formula	space group	system	expt.	method	remark	result
TaNbCSe₂	No. 156	2D slab, 2-layer	-	rev-vdW-DF2	doubtful: the differences between the cells may be largely numerical noise or rounding	WF 5.20 eV
ordered ZrSe₀.₇₅Te₁.₂₅	No. 6	2D slab, 1L	-	rVV10	-	cleavage energy Ecl 0.41 J/m²
ordered Hf₀.₆Ti₀.₄S₂	No. 12	2D slab, 2-layer	-	HISS	-	E_vac − E_VBM 7.14 eV
Ag₂SiS₃ (100) surface	No. 36	11.4 Å thick film	-	HSE	-	surface energy γ 0.11 J/m²
MoPt₆Ni₅	-	(001)-cut slab, t_film ≈ 11 Å, surface ∥ parent {110}_tet, Co replacing the outermost Ni	-	r²SCAN	-	electronic DOS in a window of about ±0.2 eV centered on the Fermi energy 0.773 states/eV per atom; electron spin polarization in an energy window around EF -39.74 %; largest atomic spin magnetic moment 2.197 μB
Ni6AuIn4Bi	P-6m2	Cd substituting for In (site 2 of 3), 1 in 12	-	r²SCAN	-	cell parameter a 5.221 Å; cell parameter along the c axis 8.685 Å; mean dopant–neighbour distance over the 6 closest atoms 2.639 Å; per-atom volume change ΔV/V0 -0.066 %
ScNiNO	No. 47	neutral O self-interstitial (Oᵢ), cell size N_atoms = 32	-	r²SCAN	-	displacement d_max of the most displaced host atom 0.629 Å
La₃Bi₂Te	No. 164	-	-	MACE-MPA-0 (machine-learned potential)	-	enthalpy of formation -1.28 eV/atom
Mn₉Si₂Ge	No. 164	-	-	vdW-DF-C09	-	electronic DOS in a window of about ±0.4 eV centered on the Fermi energy 1.451 states/eV per atom; electron spin polarization in an energy window around EF 14.12 %; largest atomic spin magnetic moment 2.047 μB
Rh₄Bi₃PS₄	No. 146	-	-	GGA-PBEsol	-	conduction-band effective mass 0.68 mₑ
ScTi₂Ru₃	No. 123	Ni on the Ru site (NiRu) (next to 6 Ru and 8 Ti), substituted fraction x = 1/12	-	PET-OMat-S (machine-learned potential)	-	substitution energy E_sub 0.65 eV
Rh2Pd7	P-31m	(10-10) surface, 4.1 Å film	-	r²SCAN	-	average nearest-neighbor distance 2.603 Å; distance between the top and bottom atomic planes of the slab 2.663 Å; shortest interatomic distance d_min 2.379 Å
BaCaRh2Ge2	P4mm	-	-	LDA	-	electronic DOS in a window of about ±0.4 eV centered on the Fermi energy 0.541 states/eV per atom
ordered K₀.₅Na₀.₅HgBr₃ (112̄0) surface	No. 148	14.2 Å thick film	-	HSE	-	calculated energy gap 3.64 eV
AgBC4N4	P-43m	Pt substituting for B, 1 in 4	-	r2SCAN+rVV10	-	total magnetization of the cell 1 μB; largest atomic spin magnetic moment 0.141 μB
SrZn₂	No. 191	-	-	r²SCAN	-	enthalpy of formation -0.25 eV/atom
Pd6Ag5Sn	P2/m	neutral Ag-on-Pd antisite (next to 6 Ag, 4 Pd and 2 Sn), 24-atom cell, from the pure elements	-	r2SCAN+SOC	doubtful: it includes the strain energy of another functional's geometry	E_f 0.42 eV
DyCuAs₂	No. 129	-	volume = 18.57 Å³/atom (295 K, diffraction)	SevenNet-l3i5 (machine-learned potential)	-	volume 18.8 Å³ per atom
TiNi₅Si	No. 123	Co on the Ni site (CoNi) (12-fold site), substituted fraction x = 1/20	-	MACE-MPA-0 (machine-learned potential)	-	substitution energy E_sub 0.42 eV
ordered Hf₀.₅Ti₀.₅PtSe₄	No. 5	-	-	rev-vdW-DF2	doubtful: it includes the strain energy of another functional's geometry	enthalpy of formation -0.75 eV/atom
Cs₂PbCl₂At₂	No. 139	neutral Cs monovacancy (VCs), cell size N_atoms = 35	-	r²SCAN	-	mean outward relaxation of the nearest neighbours around the defect 0.147 Å; displacement d_max of the most displaced host atom 0.178 Å
Ca₅Ir₃O₁₂	No. 189	Mn on the Ir site (MnIr), substituted fraction x = 1/6	-	r2SCAN+rVV10	doubtful: the cells may be in different spin or electronic states, so their differences needn't come from the stated change	electronic DOS in a window of about ±0.4 eV centered on the Fermi energy 0.275 states/eV per atom
ZrP₂O₆F₂	-	neutral F monovacancy (VF) in a sheet, cell size N_atoms = 33	-	WC	doubtful	E_vac − E_VBM 6.25 eV
Hf₃FeRh₂	No. 123	-	-	PET-OMat-S (machine-learned potential)	-	enthalpy of formation -0.68 eV/atom